* AgGaO2 (P4/mmm): PBE+D3(BJ) bulk modulus B 111 GPa [measured: AgGaO2 (delafossite, R-3m): bulk modulus 172 GPa (powder, high-pressure X-ray diffraction)]